DFT results

hexagonal YAlO3 (P63/mmc), +3% biaxial strain in the (11-20) plane / PBE / lattice constant a 3.532 Å / lattice constant c 11.81 Å / density 4.394 g/cm³ / mean distance to the nearest neighbour 1.967 Å / shortest distance from O to its first shell of neighbours 1.862 Å / longest distance from O to its first shell of neighbours 2.084 Å [experiment: unstrained YAlO3 (Pnma): density 5.37 g/cm³ (298 K, Ce-activated); unstrained YAlO3 (hexagonal, P63/mmc): a = 3.678, c = 10.52 Å]
monoclinic aluminium niobate, uniaxial strain ∥ [100]: -2.4% / PBEsol / lattice constant a 11.86 Å / lattice constant b 3.795 Å / lattice constant c 6.493 Å / density 4.378 g/cm³ / mean distance to the nearest neighbour 1.847 Å / shortest distance from Nb to its first shell of neighbours 1.795 Å [experiment: AlNbO4 (C2/m): a = 12.156, b = 3.735, c = 6.489 Å (X-ray powder diffraction, on the paper's own axes)]
wurtzite GaN (P63mc), +2.4% biaxial strain in the (11-20) plane, other dimensions held / PBEsol / static permittivity 11.3 [experiment: unstrained GaN (P63mc): static permittivity 8.9 (300 K)]
SnSiO4 (Imm2) / rigid-ion Morse (force field) / bulk modulus 84 GPa
Sn2FeNbO6 (P4/mmm) / PBEsol / volume 12.2 Å³ per atom
rutile SnO2 (P42/mnm), +1% biaxial strain in the (001) plane / revPBE / computed smallest direct gap 0.977 eV [experiment: unstrained SnO2 (rutile, P42/mnm): band gap 3.7 eV]
TiGe (F-43m), lattice fixed to that of SnGe / HSEsol / computed band gap 0.84 eV
Pu2C3-type lanthanum sesquicarbide, (001) biaxial strain, ε = -0.8% / PET-MAD-S 1.6 (machine-learned potential) / energy relative to the unstrained cell 1.340 meV/atom / mean in-plane stress, positive in tension -1.585 GPa
Na (P63/mmc) / PET-MAD-S 1.6 (machine-learned potential) / volume 37.8 Å³ per atom [experiment: volume 37.81 Å³/atom (5 K, diffraction)]
HfSnO4 (P-4m2) / GW (G0W0@PBE) / computed smallest direct gap 3.346 eV
GaAlO3 (P2_1), uniaxial strain ∥ [100]: -0.75% / GLLB-SC / computed band gap 6.69 eV [experiment: GaAlO3 (alloy, R-3c): band gap 6.45 eV (film, XPS energy-loss onset)]
CdZn3S2Se2 (P3m1) / PET-OMAD-S (machine-learned potential) / volume 22.1 Å³ per atom
Au5Ga (R32) / PBE / computed band gap 0.00 eV
MoTaS2Se2 (P-6m2), lattice fixed to that of MoReS2Se2 / PBE / density of states within about 0.2 eV of the Fermi level 0.679 states/eV per atom
ZrO2 (Pca21) / r2SCAN / volume 11.4 Å³ per atom [experiment: volume 11.28 Å³/atom (diffraction)]
ordered Sc0.5In0.25Al0.25N (P3m1) / PBEsol / lattice constant a 3.448 Å / lattice constant c 10.50 Å / density 4.421 g/cm³ / mean distance to the nearest neighbour 2.022 Å
ordered PbZr0.5Hf0.5O3 (Pmm2) / rSCAN (remark: doubtful) / hole mass (harmonic mean over directions) 0.599 m_e
ordered Hf0.5Zr0.5Si1.5Ge0.5 (Cm) / PET-OMat-S (machine-learned potential) / shear modulus (Hill average) 74.15 GPa / Young's modulus (Hill average) 183.6 GPa / Poisson's ratio (Hill average) 0.238 / longitudinal speed of sound in a polycrystal 5.579 km/s / transverse speed of sound in a polycrystal 3.271 km/s / elastic Debye temperature 419.6 K
HfTi2TaSi4 (Pmmm), at 8 GPa / r2SCAN / lattice constant a 3.596 Å / lattice constant b 4.393 Å / lattice constant c 7.477 Å / density 7.978 g/cm³ / mean distance to the nearest neighbour 2.568 Å / shortest distance from Si to its first shell of neighbours 2.536 Å
ordered Sn0.25Ge0.75 (P-3m1), +1.6% equibiaxial strain in (0001), other strain components zero / RPBE / energy relative to the unstrained cell 4.879 meV/atom / mean in-plane stress, positive in tension 1.780 GPa
Sb2Sr2CaCu2O8 (I4/mmm) / r2SCAN+rVV10 / computed band gap 0.00 eV
CuGa5Se8 (F-43m) / PBEsol / density of states within about 0.4 eV of the Fermi level 0.232 states/eV per atom
CaCeZr2O7 (Imma), (100) biaxial strain, ε = +1.5% / MACE-MPA-0 (machine-learned potential) / volume 14.2 Å³ per atom
L12 Ni3Fe (Pm-3m), -1.5% biaxial strain in the (001) plane / PET-OMat-S (machine-learned potential) / volume 10.8 Å³ per atom [experiment: unstrained Ni3Fe (Pm-3m): volume 11.14 Å³/atom (diffraction)]